PBEsol run on ZnSb2O6 [C2/m], at 10 GPa finished: volume = 11.3 Å³/atom [experiment: ZnSb2O6 (P42/mnm) at ambient pressure: volume = 11.19 Å³/atom (diffraction)]
SCAN run on CsCl-type ScAg finished: volume = 19.6 Å³/atom [experiment: volume = 19.86 Å³/atom (diffraction)]